At the PBE level, CO2 in #227 shows a density of 2.286 g/cm³, a mean distance to the nearest neighbour of 1.374 Å, a lattice constant a of 6.347 Å and a mean distance from the C site to its 4 nearest neighbours of 1.374 Å. In the lab, CO2 (solid, Pa-3) shows a density of 1.53 g/cm³.

According to HSE06@PBE, Sr2AlSbO6 in Fm-3m (+2.25% uniaxial strain along [110], other dimensions held) has a calculated band gap of 3.35 eV.

At the SevenNet-0+D3(BJ) (machine-learned potential) level, Ga4AlPAs4 in #160 (+2% biaxial strain parallel to (0001)) shows a volume of 22.8 Å³/atom.

According to PBEsol, HgZnSiSe2S2 in #81 has a volume of 22.8 Å³/atom.

At the PBE level, HfZr4C2N3 in #160 (P = 8 GPa) shows a density of states within about 0.2 eV of the Fermi level of 0.234 states/eV per atom.

At the LAK level, fluorite TiO2 in #225 shows a volume of 9.4 Å³/atom. In the lab, TiO2 (P42/mnm) shows a volume of 10.38 Å³/atom (diffraction).

According to PBEsol, Co2AgPd in #10 has a density of states within about 0.2 eV of the Fermi level of 1.196 states/eV per atom, a mean Fermi velocity of 2.766 10⁵ m/s, a spin polarisation near the Fermi level of -74.52 % and a largest spin moment on one atom of 1.811 μB.

At the MACE-MPA-0 (machine-learned potential) level, wurtzite MgTe (P = 3 GPa) shows a volume of 32.1 Å³/atom. When MgTe (P63mc) at ambient pressure is measured, the volume is 33.00 Å³/atom (diffraction).

At the HSEsol level, ordered Sn3.5Ge1.5Pb in #156 shows a calculated band gap of 0.00 eV.

At the PET-OMat-S (machine-learned potential) level, AgLiCl2 in #166 shows a volume of 19.8 Å³/atom.

According to r2SCAN, diamond cubic Si in Fd-3m has a calculated smallest direct gap of 2.708 eV. Experimentally, it has a smallest direct gap of 3.4 eV (300 K).

According to PBE+U, AgMnMo2O8 in #13 has a net moment of 0.33 μB/atom.

According to rigid-ion Morse (force field), rock-salt ZnO in #225 has a volume of 9.1 Å³/atom. In experiments on ZnO (P63mc), the volume is 11.90 Å³/atom (293 K, diffraction).

According to r2SCAN, NiO in #131 has a volume of 9.6 Å³/atom. When NiO (Fm-3m) is measured, the volume is 9.08 Å³/atom (diffraction).

At the PBE+D3(BJ) level, CaCdCl4 in #12 shows a mean electron mass of 0.48 m_e.

According to r2SCAN, Ba2TiSnO6 in Fm-3m has a calculated band gap of 3.46 eV.

According to SevenNet-l3i5 (machine-learned potential), VFeIrGe in #216 (remark: not the ground state; without LO-TO splitting) has a top optical phonon of 218 cm-1.

According to LDA, Ca2TaSnO6 in P4/mmm has a volume of 12.7 Å³/atom.

According to optB88-vdW, K2PtH4 in #139 has a volume of 17.9 Å³/atom.

According to PBE, HfTa3C2P2 in P3m1 has a volume of 14.2 Å³/atom.

According to PBE, TiWN2 in P4/mmm has a density of 10.88 g/cm³, a mean distance to the nearest neighbour of 2.147 Å, a lattice constant a of 3.039 Å, a lattice constant c of 4.293 Å and a mean distance from the W site to its 6 nearest neighbours of 2.148 Å.

According to GFN1-xTB (tight binding), ordered TiS1.5Se0.5 in #156 (remark: doubtful: it relaxed to a cell whose proportions differ from the given one's by over 8%) has a density of states within about 0.2 eV of the Fermi level of 0.486 states/eV per atom.

At the GLLB-SC level, ScGe2NbO6 in #38 (-2% biaxial strain parallel to (001)) shows a calculated smallest direct gap of 4.813 eV.

At the PBE level, MgLu2O4 in #139 shows a volume of 11.9 Å³/atom.

According to PBE, C1b MnPtSn has a net moment of 1.19 μB/atom. In experiments on it, the saturation moment per atom is 1.17 μB (ground state).

According to r2SCAN, Hf2ZrTiSi4 in #6 (+0.8% biaxial strain parallel to (010)) has a density of states within about 0.2 eV of the Fermi level of 0.245 states/eV per atom, an energy relative to the unstrained cell of 1.956 meV/atom and a mean in-plane stress, positive in tension of 2.292 GPa.

At the PBEsol level, cubic ZnTe (+1.5% biaxial strain parallel to (110)) shows a volume of 28.5 Å³/atom. As measured, unstrained ZnTe (F-43m) has a volume of 28.22 Å³/atom (diffraction).

According to PBEsol, Sr2ZrRuO6 in #87 (+2% biaxial strain parallel to (001)) has a strain normal to the (001) plane of -1.032 %.

According to PBEsol, Fe7Pt8Ni in #65 (P = 8 GPa) has a lattice constant a of 10.64 Å, a lattice constant b of 14.62 Å, a lattice constant c of 2.657 Å, a density of 16.16 g/cm³, a mean distance to the nearest neighbour of 2.618 Å and a shortest distance from Pt to its first shell of neighbours of 2.615 Å.

At the vdW-DF2 level, TiPBr in #187 (-0.75% biaxial strain parallel to (0001)) shows an energy relative to the unstrained cell of 1.188 meV/atom and a mean in-plane stress, positive in tension of -1.016 GPa.

According to PET-OMat-S (machine-learned potential), thiospinel CuTi2S4 in Fd-3m has an energy of formation of -1.16 eV/atom.

According to r2SCAN+rVV10, WSe3 in #130 (-3% biaxial strain parallel to (001)) has a calculated smallest direct gap of 0.367 eV.